Calculated properties

## hexagonal Cu3PSb (#187), on the lattice of Cu3PAs
PBE+D3 results
density of states within about 0.2 eV of the Fermi level: 0.657 states/eV per atom

## orthorhombic NaInCu2O4 (#38)
PBE+D3 results
volume: 12 Å³ per atom

## tetragonal Ge3C (#115)
PET-OMAD-S (machine-learned potential) results
bulk modulus: 103 GPa

## trigonal CSi5 (#156)
PET-MAD-S 1.6 (machine-learned potential) results
elastic constant C44: 60.76 GPa

## cubic TiNi4Al (#216), -1.6% biaxial strain in the (001) plane
r²SCAN results
density of states within about 0.2 eV of the Fermi level: 0.780 states/eV per atom
energy relative to the unstrained cell: 5.641 meV/atom
mean in-plane stress, positive in tension: -4.627 GPa

## TiTaGe2 (Amm2)
PBE results
formation energy: -0.3 eV per atom

## rhombohedral GeSb2Te4 (#160)
r2SCAN+rVV10 results
formation energy: -0.1 eV per atom
measured: GeSb2Te4 (phase not stated): formation enthalpy -92 kJ/mol

## orthorhombic TiTaNbN3 (#44), +2.4% biaxial strain in the (010) plane
SevenNet-0 (machine-learned potential) results
volume: 11 Å³ per atom

## tetragonal Mg2PdZn (#123)
revPBE results
volume: 17 Å³ per atom

## orthorhombic PtCo3Si4 (#38), +1% biaxial strain in the (010) plane
PBEsol results
lattice constant a: 3.466 Å
lattice constant b: 5.581 Å
lattice constant c: 9.787 Å
density: 8.495 g/cm³
mean distance to the nearest neighbour: 2.345 Å
shortest distance from Co to its first shell of neighbours: 2.310 Å

## orthorhombic WTa3O8 (#47)
LAK results
density of states within about 0.4 eV of the Fermi level: 0.390 states/eV per atom

## rhombohedral AuAlAsI (#160)
PBE results
lowest optical phonon at the zone centre (negative if imaginary): -29.23 cm⁻¹

## cubic perovskite YAlO3 (Pm-3m)
AM05 results
hole mass (harmonic mean over directions): 0.727 m_e

## rhombohedral InAl2GaS6 (#146), +1.2% biaxial strain in the (11-20) plane
revPBE results
mean electron effective mass: 0.16 electron masses

## orthorhombic ordered Sn0.5Si0.5O2 (#22), -1% biaxial strain in the (001) plane
PBE results
computed band gap: 2.5 eV

## monoclinic ordered W0.5Mo0.5N (#12), +0.5% uniaxial strain along [010]
PBE results
longest distance from W to its first shell of neighbours: 2.196 Å
mean transverse strain: -0.123 %

## Bi2Se2Te, sheet, +2% biaxial strain in its plane
LDA results
lowest optical phonon at the zone centre (negative if imaginary): 43.12 cm⁻¹

## CdHg2ZnS4 (Cm), +3% shear strain between [010] and [100]
PBEsol results
energy relative to the unstrained cell: 0.979 meV/atom
shear stress: 0.422 GPa

## cubic Ni2AuSn (#225)
SCAN results
density of states within about 0.2 eV of the Fermi level: 0.494 states/eV per atom
mean Fermi velocity: 7.163 10⁵ m/s

## hexagonal NbReS2Se2 (#187), +3% biaxial strain in the (0001) plane
PBE+D3(BJ) results
computed band gap: 0.0 eV

## rhombohedral ScAuF4 (#166)
PBE results
formation energy: -2.6 eV per atom

## rock-salt BaSe (Fm-3m)
r²SCAN results
volume: 37 Å³ per atom
measured: volume 35.94 Å³/atom (diffraction)

## B-type Sc2O3 (C2/m), +4.5% uniaxial strain along [001]
PBEsol results
lattice constant a: 12.95 Å
lattice constant b: 3.180 Å
lattice constant c: 8.335 Å
density: 4.078 g/cm³
mean distance to the nearest neighbour: 2.062 Å
shortest distance from O to its first shell of neighbours: 2.018 Å
measured: unstrained Sc2O3 (monoclinic, C2/m): density 4.163 g/cm³

## ReSSe (P-3m1)
PBE results
remark: doubtful: it includes the strain energy of another functional's geometry
formation energy: -0.2 eV per atom

## hexagonal MnTe (#194), +2% biaxial strain in the (0001) plane, other dimensions held
AM05 results
net magnetic moment: 0.0 μB per atom

## trigonal ordered Cd0.25Mg0.75O (#156)
PW91 results
volume: 14 Å³ per atom

## monoclinic Sr3CoRuO6 (#15)
r²SCAN results
largest spin moment on one atom: 2.680 μB

## L12 TiAl3 (#221)
MACE-MPA-0 (machine-learned potential) results
longitudinal speed of sound in a polycrystal: 7.679 km/s
transverse speed of sound in a polycrystal: 4.392 km/s
elastic Debye temperature: 582.3 K
measured: TiAl3 (I4/mmm): Debye temperature 681 K (single crystal, 295 K, from elastic constants, ultrasonic velocities)

## monoclinic Pb3Ti2SnO9 (#6), +2% biaxial strain in the (001) plane, other dimensions held
PBE+U results
hole mass (harmonic mean over directions): 0.665 m_e

## trigonal BaSr2O3 (#164)
SevenNet-l3i5 (machine-learned potential) results
lowest optical phonon at the zone centre (negative if imaginary): 65.19 cm⁻¹

## wurtzite MgTe (#186), +1% biaxial strain in the (11-20) plane
SCAN results
volume: 34 Å³ per atom
measured: unstrained MgTe (P63mc): volume 33.00 Å³/atom (diffraction)

## TaSe2, sheet, +2% uniaxial strain in its plane, at right angles to a shortest lattice vector, other dimensions held
PET-MAD-S 1.6 (machine-learned potential) results
remark: without LO-TO splitting
highest zone-center phonon frequency: 261 cm⁻¹